First-principles data

Ta4WMo in P4/mmm, (110) surface, 6.8 Å film by r²SCAN -> work function 4.76 eV
intermetallic ErPd2In in Fm-3m by r²SCAN -> density of states within about 0.4 eV of the Fermi level 1.275 states/eV per atom, spin polarisation near the Fermi level -63.02 %, largest spin moment on one atom 2.866 μB
intermetallic Ca2PtAu in Amm2, neutral Pt antisite on the Au site (Pt_Au), 24-atom cell by r²SCAN+SOC -> density of states within about 0.4 eV of the Fermi level 0.360 states/eV per atom
CaLa4Te5 in I4/mmm by r²SCAN -> volume 33.9 Å³ per atom
kesterite-type CZGS, Sn at the Zn position (Sn_Zn), 1 in 5 by HSE12 -> calculated widest gap near the Fermi level 1.622 eV, calculated gap between filled and empty levels 1.622 eV [expt.: undoped Cu2ZnGeS4 (I-4): band gap 2.25 eV (single crystal, spectroscopic ellipsometry at room temperature)]
tantalum phosphide (TaP) in I4_1md, Hf at the Ta position (Hf_Ta), 1 in 18 by LDA (remark: doubtful: it includes the strain energy of another functional's geometry) -> substitution energy -0.37 eV
In5GaSb6 in C2, (100) surface, 6.8 Å film by PBEsol+D3(BJ) -> ionization potential 4.59 eV
CaH2F4 in Fddd, (0 1 0) face, 5.0 Å film by PET-MAD-S 1.6 (machine-learned potential) -> surface energy 0.44 J/m²